Compound & Symmetry & System & experiment & Method & Remark & Result \\
\hline
orthorhombic TiTa2NbC4 & Cmmm, orthorhombic & ε_biax = +1.6% in the (001) plane & - & DFT (PBEsol) & - & electronic DOS in a window of about ±0.2 eV centered on the Fermi energy 0.324 states/eV per atom; E(ε) − E(0) 10.85 meV per atom; mean in-plane stress (negative in compression) 10.30 GPa \\
tetragonal Co2Pd3Si10 & I4/mmm, tetragonal & - & - & SevenNet-l3i5 (machine-learned potential) & doubtful: it relaxed to a cell whose proportions differ from the given one's by over 8% & Voigt–Reuss–Hill shear modulus 20.75 GPa; aggregate Young's modulus Y (VRH) 59.18 GPa; elastic stiffness constant C11 164.7 GPa; elastic stiffness constant C12 96.72 GPa; elastic stiffness constant C13 130.5 GPa; elastic stiffness constant C33 174.8 GPa \\
cubic Ru2CoNi & Fm-3m, cubic & under 6 GPa pressure & - & DFT (PBEsol) & - & net magnetization 0.46 μB per atom \\
monoclinic Sc5AlN6 & C2/m, monoclinic & -0.5% uniaxial deformation along [100] & - & DFT (PBE) & - & distance from scandium to the furthest atom in its first coordination sphere 2.312 Å; ⟨ε⊥⟩ 0.108 % \\
monoclinic In2Ga3Al3N8 & Cm, monoclinic & +0.5% uniaxial deformation along [001] & - & DFT (PBE) & - & volume per atom 12.4 Å3/atom \\
monoclinic PtNi6 & C2/m, monoclinic & without spin polarization & - & PW91 & doubtful: it includes the strain energy of another functional's geometry & energy with respect to the ferromagnetically initialized state 51.93 meV per Ni atom \\
rhombohedral BiRuO3 & R3c, rhombohedral & - & - & DFT (PBEsol) & doubtful: it includes the strain energy of another functional's geometry & formation energy from the elements -0.98 eV/atom \\
Ge3TiO8 & Immm & on the lattice of Ge3SiO8 & - & DFT (PBE) & - & computed lowest direct bandgap 1.999 eV \\
orthorhombic Cs2Pd2PtS4 & Fmmm, orthorhombic & - & - & SCAN & doubtful: it includes the strain energy of another functional's geometry & formation energy from the elements -0.93 eV/atom \\
HfGeSi2O8 & Cmm2 & - & - & RPBE & - & formation energy from the elements -2.19 eV/atom \\
Ga2AlP3 & P3m1 & -2.4% uniaxial strain along [1-100] & - & DFT (PBE) & - & volume per atom 20.9 Å3/atom \\
zinc-blende AlP & F-43m, cubic & - & - & DFT (PBEsol) & - & volume per atom 20.5 Å3/atom \\
rock-salt LiF & - & - & band gap = 13.6 eV (direct, at zone centre) & r²SCAN+D4 & - & computed lowest direct bandgap 10.70 eV \\
orthorhombic SnO2 & C2221, orthorhombic & - & - & DFT (r2SCAN) & doubtful & harmonic average of the effective mass of holes over crystal directions 6.643 m_0 \\
TiZrO4 & R-3m & - & TiZrO4 (alloy, Pbcn): band gap = 3.65 eV (diffuse reflectance at room temperature) & mBJ & - & computed lowest direct bandgap 2.918 eV \\
monoclinic GeSiO4 & P2, monoclinic & using the SnSiO4 cell parameters & - & HSE06@PBE & - & computed lowest direct bandgap 6.020 eV \\
AuSi2N3 & Cmc21 & +2.4% biaxial strain in the (100) plane, other dimensions held & - & DFT (r2SCAN) & doubtful & E(ε) − E(0) 15.72 meV per atom \\
MoN & P63/mmc & -2.4% biaxial strain in the (0001) plane & - & optB88-vdW & - & electronic DOS in a window of about ±0.2 eV centered on the Fermi energy 0.364 states/eV per atom \\
monoclinic HgZnSeTe & P2, monoclinic & ε_biax = -3% in the (001) plane & - & MACE-MPA-0 (machine-learned potential) & - & volume per atom 26.4 Å3/atom \\
rhombohedral In5P4As & R3m, rhombohedral & - & - & DFT (PBEsol) & - & volume per atom 25.9 Å3/atom \\
monoclinic Zr4Nb2CN5 & Pm, monoclinic & ε_biax = -2% in the (100) plane & - & DFT (PBEsol) & - & volume per atom 11.2 Å3/atom \\
trigonal AgAlS2 & P3m1, trigonal & - & AgAlS2 (chalcopyrite, I-42d): band gap = 3.13 eV & DFT (PBE) & - & computed E_gap 1.89 eV \\
CdZnTe2 & P-4m2 & -1% biaxial strain in the (001) plane & - & revTPSS & - & computed E_gap 1.08 eV \\
MoS2 & - & 2D sheet, under an in-plane biaxial strain of +3.6% & - & HSE06@PBE & - & computed lowest direct bandgap 1.744 eV \\